Calculated properties

compound	symmetry	system	functional	remark	result	experimental value
GeGaSbSe	P3m1	sheet, 1 layer	r2SCAN+D3(BJ)	-	formation energy from the elements -0.21 eV atom⁻¹	-
TiNbRu₃Al	Amm2, orthorhombic	-	PET-MAD-S 1.6 (machine-learned potential)	-	cell volume per atom 14.7 Å3/atom	-
MoSi2-type Ti2Pd	I4/mmm	Mn substituting for Ti, 1 in 18	r2SCAN+rVV10	doubtful	total magnetization of the cell 2.327 Bohr magnetons	-
LiLa₂RuO₆	P2₁/c, monoclinic	-	BEEF-vdW	not the ground state	maximum local spin moment 1.925 Bohr magnetons	ordered moment 2.2 μB (powder, for Ru, neutron diffraction)
Sc₃Ni₂Ga	P4/mmm, tetragonal	-	PET-OMat-S (machine-learned potential)	-	min. optical phonon freq. at Γ (imag. as negative) 93.98 cm-1	-
Ti₅NbC₂N₄	P3m1, trigonal	neutral Nb antisite on the Ti site (site 4 of 5), 48-atom supercell	vdW-DF-cx	doubtful: the cells may differ in a second way, such as a distortion that only some of them made, so their differences needn't come from the stated change	electronic DOS in a window of about ±0.4 eV centered on the Fermi energy 0.330 states/eV per atom	-
TiV₅(100) surface	Cmmm, orthorhombic	t_film = 8.6 Å	TM	-	calculated band gap 0.00 eV	-
Sr4Pt2Cd6Al7Ga	I-42m	-	MS1	doubtful	electronic DOS in a window of about ±0.4 eV centered on the Fermi energy 0.424 states/eV per atom	-
ZrCuGa	F-43m	Hf substituting for Zr, 1 in 8	r2SCAN+SOC	-	electronic DOS in a window of about ±0.4 eV centered on the Fermi energy 0.194 states/eV per atom	-
InGaAl2P4	I-42m	(100) surface, 8.4 Å film	HSE06	-	calculated minimum vertical band gap 1.760 eV	-
ScFe3	R-3m	Al substituting for Fe (site 2 of 3), 11.1% Al	PBEsol+DMFT	-	maximum PM-phase persistent d-shell moment 1.249 Bohr magnetons; largest unscreened (instantaneous) d-shell local moment 2.147 Bohr magnetons	-
Y₂AlCoIr₂	C2/m, monoclinic	-	r2SCAN	-	formation energy from the elements -0.76 eV atom⁻¹	-
BaCaGe	Pnma	(100) surface, 12.7 Å film	r2SCAN+SOC	doubtful	work function φ 3.60 eV	-
L12 PtNi₃	-	-	r2SCAN	-	electronic DOS in a window of about ±0.2 eV centered on the Fermi energy 1.227 states/eV per atom; avg. Fermi velocity vF 2.989 10⁵ m/s; electron spin polarization in an energy window around EF -74.65 %; maximum local spin moment 0.879 Bohr magnetons; orbital magnetic moment μL of the most magnetic species 0.035 Bohr magnetons	-
Y₃Sc₂In₂N₇	R3m, rhombohedral	neutral H at an interstitial site, 42-atom supercell	r2SCAN	-	maximum atomic displacement in the host lattice 0.183 Å	-
Ta₃Se₄(0001) surface	P6₃/m, hexagonal	t_film = 8.5 Å	r2SCAN	-	work function φ 4.26 eV	-
Rb₂CuF₅	P4/mmm, tetragonal	-	LDA	-	maximum local spin moment 0.000 Bohr magnetons	-
RhNi₃Si₂(010) surface	Pmc2₁, orthorhombic	t_film = 13.8 Å	HISS	doubtful: it includes the strain energy of another functional's geometry	surface formation energy 2.40 J m⁻²	-
KCrSeTe	R3m, rhombohedral	neutral Te vacancy, 28-atom supercell	TM	-	total magnetization of the cell 23 Bohr magnetons; maximum local spin moment 3.486 Bohr magnetons	-
Hf3Cu4Si4	C2/m	As substituting for Si (3-fold site), 1 in 12	PBEsol	-	substitution energy E_sub 0.50 eV	-
RbK₂Ag₃Sb₂	R3̄m, rhombohedral	Au on the Ag site, on 1 of 12 sublattice sites	PBEsol	-	substitution energy E_sub -0.32 eV	-
Hf₆O	P3̄1m, trigonal	neutral O vacancy, 28-site supercell, μ_Hf at the Hf-rich limit	PBEsol	-	formation energy E_f 0.07 eV	-
Y₂IrNiAl(100) surface	Imm2, orthorhombic	t_film = 8.3 Å	PBEsol	-	surface formation energy 1.58 J m⁻²	-
SrMgPd₂(112̄0) surface	R3̄m, rhombohedral	t_film = 6.8 Å	N12	-	surface formation energy 0.95 J m⁻²	-